First-principles data

In the lab, Si0.5Ge0.5 (diamond-type random alloy, Fd-3m) shows a highest zone-centre phonon of 490 cm⁻¹ (film, 300 K, Raman scattering).
Task: estimate the Tersoff (force field) result for SiGe (Cm) (remark: without LO-TO splitting).
Answer: ω_max(Γ) 511 cm⁻¹

Q: What does PET-OMat-S+D3(BJ) (machine-learned potential) give for HfZrS₂Se₂ (Pm) (uniaxial strain ε = +2.4% along [010]) (remark: without LO-TO splitting)?
A: The ω_max(Γ) is 303 cm⁻¹.

Task: estimate the PBE+D3(BJ) result for ScTaCl₈ (P2) (remark: without LO-TO splitting).
Answer: ω_max(Γ) 406 cm⁻¹

Q: What does MACE-MPA-0 (machine-learned potential) give for Zn₂InAl₃O₈ (Cm) (remark: without LO-TO splitting)?
A: The ω_max(Γ) is 669 cm⁻¹.

In experiments on ZnGeN2 (Pna21), the highest zone-centre phonon is 785.9 cm⁻¹ (single crystal, polarized micro-Raman).
Task: estimate the LDA result for zinc germanium dinitride (R3m) (remark: without LO-TO splitting).
Answer: ω_max(Γ) 783 cm⁻¹

Q: What does SevenNet-l3i5 (machine-learned potential) give for FeCoNi₂ (C2/m) (remark: without LO-TO splitting)?
A: The ω_max(Γ) is 318 cm⁻¹.

Q: What does MACE-MPA-0 (machine-learned potential) give for Hf2Ta3NbC6 (Cm) (remark: without LO-TO splitting)?
A: The ω_max(Γ) is 726 cm⁻¹.

Experiment gives unstrained KHF2 (I4/mcm) a highest zone-centre phonon of 1450 cm⁻¹ (infrared absorption between 90 and 293 K).
Task: estimate the PBE result for α-potassium hydrogen fluoride (I4/mcm) (uniaxial strain ε = +1.5% along [100]) (remark: doubtful; without LO-TO splitting).
Answer: ω_max(Γ) 1510 cm⁻¹

Task: estimate the PET-OMat-S (machine-learned potential) result for Ni₃Ag₃Sn₂ (Pmm2) (remark: without LO-TO splitting).
Answer: ω_max(Γ) 199 cm⁻¹

In experiments on unstrained MgF2 (rutile, P42/mnm), the highest zone-centre phonon is 511.2 cm⁻¹ (single crystal, 300 K, Raman spectroscopy).
Q: What does PBE+D3 give for rutile magnesium difluoride (biaxial ε∥ = -3.6%, (001) plane) (remark: without LO-TO splitting)?
A: The ω_max(Γ) is 536 cm⁻¹.

Q: What does LDA give for β-silver bismuth diselenide (uniaxial strain ε = +3.6% along [11-20]) (remark: without LO-TO splitting)?
A: The ω_max(Γ) is 159 cm⁻¹.

Q: What does optB88-vdW give for yttrium platinum bismuth (F-43m) (uniaxial strain ε = -2% along [111]) (remark: without LO-TO splitting)?
A: The ω_max(Γ) is 162 cm⁻¹.

Task: estimate the LDA result for SnGeS2 (P4/mmm) (remark: without LO-TO splitting).
Answer: ω_max(Γ) 186 cm⁻¹

Q: What does r²SCAN give for MgEr (Pm-3m) (remark: doubtful; without LO-TO splitting)?
A: The ω_max(Γ) is 219 cm⁻¹.

Task: estimate the optB88-vdW result for NaLuSe₂ (R-3m) (remark: without LO-TO splitting).
Answer: ω_max(Γ) 185 cm⁻¹

Q: What does r²SCAN give for HfZr₃O₈ (P-42m) (remark: without LO-TO splitting)?
A: The ω_max(Γ) is 720 cm⁻¹.